Within r2SCAN, Fe4V2O9 (P21/c) is found to have a magnetic moment of 0.00 Bohr magnetons per atom.
KNbO3 (C2/m) was studied in SevenNet-0 (machine-learned potential), where its cell volume per atom equals 16.3 A^3/atom. Measurements on KNbO3 (P4mm) find a volume of 12.98 Å³/atom (diffraction).
WMoAl10 (P312) (+1% biaxial strain in the (0001) plane) was studied in PBE, where its N(E) within ~0.4 eV of EF equals 0.196 states/eV per atom.
Within rev-vdW-DF2, orthorhombic GeSe (-2.4% biaxial strain in the (100) plane, other dimensions held) is found to have a theoretical Eg^dir of 0.516 eV. As measured, unstrained GeSe (Pnma) has a smallest direct gap of 1.15 eV (single crystal, room-temperature absorption).
Within PBE, MgO (+1.2% biaxial strain in the (001) plane) is found to have an E_strained − E_unstrained of 2.301 meV/atom and a mean in-plane stress σ∥ (positive = tensile) of 3.393 GPa.
Within rev-vdW-DF2, Mo3ReS8 (P-6m2) (-1% uniaxial strain along [11-20]) is found to have a N(E) within ~0.4 eV of EF of 0.246 states/eV per atom.
HfReS2Se2 (P-6m2) was studied in PBE, where its N(E) within ~0.2 eV of EF equals 0.425 states/eV per atom.
InAlO3 (R3c) (+1.5% biaxial strain in the (0001) plane) was studied in PBEsol (remark: without LO-TO splitting), where its highest phonon wavenumber at q = 0 (without LO–TO splitting) equals 655 cm⁻¹.
Within PBEsol, W2Cu3Co3 (Amm2) is found to have a N(E) within ~0.2 eV of EF of 0.877 states/eV per atom.
Within MACE-MPA-0 (machine-learned potential), PtSb (P63/mmc) (on the lattice of PtBi) is found to have a polycrystalline shear modulus in the Voigt-Reuss-Hill approximation of 25.42 GPa, a Hill-averaged Young's modulus of 68.60 GPa, an elastic tensor component C11 of 105.2 GPa, an elastic tensor component C12 of 57.86 GPa, an elastic tensor component C13 of 46.14 GPa and an elastic tensor component C33 of 185.9 GPa.
Within PBE+D3(BJ), InAlTe3 (Cm) is found to have a formation energy per atom of -0.27 eV/atom.
Within revPBE+D3(BJ), c-BN (-0.8% biaxial strain in the (001) plane) is found to have a theoretical Eg^dir of 8.824 eV. As measured, BN (hexagonal layered, P63/mmc) has a smallest direct gap of 6.36 eV (film, 300 K, photocurrent excitation spectroscopy).
ZrO2 (I4/m) was studied in PBE0@PBE, where its theoretical Eg^dir equals 6.950 eV. Measurements on ZrO2 (monoclinic, P21/c) find a smallest direct gap of 5.3 eV (electron energy loss spectroscopy).
Within SevenNet-0 (machine-learned potential), CdSnSb2 (P3m1) (+2% uniaxial strain along [0001]) is found to have an E_strained − E_unstrained of 1.418 meV/atom and a uniaxial stress (tension positive) of 0.644 GPa.
VAs2 (P6222) was studied in revTPSS, where its cell volume per atom equals 15.0 A^3/atom.
Within optB86b-vdW, zinc blende SiGe (-2% uniaxial strain along [111]) is found to have a directionally averaged hole effective mass (harmonic mean) of 0.152 m0, an E_strained − E_unstrained of 4.425 meV/atom and a uniaxial stress (tension positive) of -3.254 GPa.
Within r2SCAN, HfTa3C4 (C2/m) (+2% biaxial strain in the (100) plane) is found to have a cell volume per atom of 11.7 A^3/atom.
Na3BN2 (P21/c) (-0.8% biaxial strain in the (100) plane) was studied in r2SCAN, where its cell volume per atom equals 13.4 A^3/atom. As measured, unstrained Na3BN2 (P21/c) has a volume of 13.87 Å³/atom (diffraction).
WSbF (P-6m2) (at 1 GPa) was studied in rev-vdW-DF2, where its a-axis lattice constant equals 3.013 Å, its c-axis lattice parameter equals 13.46 Å, its ρ_calc equals 10.19 g/cm3, its avg. NN distance rNN equals 2.590 Å and its mean distance d_avg of the 9 nearest atoms from the Sb site equals 2.957 Å.
Within PBE+D3(BJ), Ga4Te3Se (P3m1) (+3% uniaxial strain along [0001]) is found to have a directionally averaged hole effective mass (harmonic mean) of 0.204 m0.
Within PBEsol, HfTi2Nb3N6 (C2/m) is found to have a formation energy per atom of -1.54 eV/atom.
GeSi7 (Pm) (on the lattice of SnSi7) was studied in r2SCAN, where its Debye temperature ΘD from the average sound velocity equals 581.3 K.
Within r2SCAN, Pb4SnS3Se2 (I4mm) (+1% uniaxial strain along [100]) is found to have a cell volume per atom of 27.6 A^3/atom.
Within PBE, defect pyrochlore CsW2O6 (+2% biaxial strain in the (001) plane) is found to have a ρ_calc of 6.798 g/cm3, an avg. NN distance rNN of 2.100 Å, a shortest Cs–neighbor distance in the first coordination shell of 3.250 Å, a largest Cs–ligand distance in the first coordination shell of 3.381 Å and a strain perpendicular to the (001) plane of -1.452 %.